formula & symmetry & case & functional & remark & theoretical energy band gap [eV] & experiment \\
\hline
theta-alumina & - & - & PBE+D3 & - & 4.48 & band gap 7.4 eV (θ) \\
Ge2SSe & No. 11 & 2D sheet, 3 monolayers & LDA & - & 1.04 & bulk Ge2SSe (alloy, Pnma): band gap 1.38 eV (polarised absorption and photoreflectance) \\
B2 rubidium chloride & - & (110) surface plane, 11.0 Å slab & HSE06@PBE & - & 5.54 & bulk RbCl (Fm-3m): band gap 8.29 eV \\
monoclinic hafnium oxide & - & (001) surface plane, 7.9 Å slab & PBE & - & 4.30 & bulk HfO2 (monoclinic, P21/c): band gap 5.7 eV \\
GaAlPSb & P3m1 & - & PBE & - & 0.17 & - \\
Ag3Mg & - & (111) slab, roughly 9 angstroms thick & PBEsol+D3 & - & 0.00 & - \\
BaS2Sn & - & (010) slab, roughly 12 angstroms thick & r2SCAN+rVV10 & - & 2.11 & - \\
LaO6Y3 & No. 156 & (11-20) surface plane, 7.4 Å slab & PBE & - & 3.21 & - \\
monoclinic zirconia & No. 14 & (001) surface plane, 5.3 Å slab & PBE0@PBE & - & 6.58 & bulk ZrO2 (P21/c): band gap 5.5 eV \\
BeCdSSe & No. 160 & (11-20) surface plane, 7.7 Å slab & PBE & - & 2.32 & - \\
BaSnF4 & P4/nmm & sheet, 2 layers & rev-vdW-DF2 & - & 3.51 & - \\
wurtzite CdTe & P63mc & (11-20) surface, 11.7 Å film & HSE06@PBE & - & 2.03 & CdTe (P63mc): band gap 1.47 eV (film, UV-Vis absorption) \\
TaN (tantalum nitride) & - & (11-20) slab, roughly 9 angstroms thick & RPBE & - & 0.00 & - \\
LiF (lithium fluoride) & - & (110) surface plane, 21.3 Å slab & PBEsol & - & 6.23 & bulk LiF (rock salt, Fm-3m): band gap 13.7 eV (mostly low-temperature values) \\
GaIn2Se3 & No. 1 & - & r2SCAN & - & 0.99 & - \\
GeO4Ru & No. 65 & (010) surface plane, 9.5 Å slab & PBEsol & - & 0.00 & - \\
In6P4SbAs & Cm & - & r2SCAN & - & 0.45 & - \\
B2 CoAl & Pm-3m & (110) surface, 5.9 Å film & PBE & - & 0.00 & bulk CoAl (Pm-3m): band gap 0 eV (metallic, no gap) \\
GePbSSe & No. 31 & (100) surface plane, 6.0 Å slab & revPBE & doubtful: the cell's symmetry or starting geometry may have kept it from a lower structure & 0.49 & - \\
Ga8S4Se3Te & - & 2D sheet & MS2 & - & 2.24 & - \\
monoclinic indium monoselenide & No. 12 & 2D sheet, 3 monolayers & HSE06@PBE & - & 1.94 & InSe (gamma, layered, R3m): optical gap 1.55 eV (few layers, 4 layers, 300 K, photoluminescence) \\
BInPSb & No. 156 & (11-20) surface plane, 3.9 Å slab & PBE0@PBE & - & 2.12 & - \\
AlAs2B3P2 & No. 160 & (11-20) surface plane, 6.8 Å slab & LDA & - & 0.52 & - \\
α-cesium tin iodide & - & - & revPBE & - & 0.44 & - \\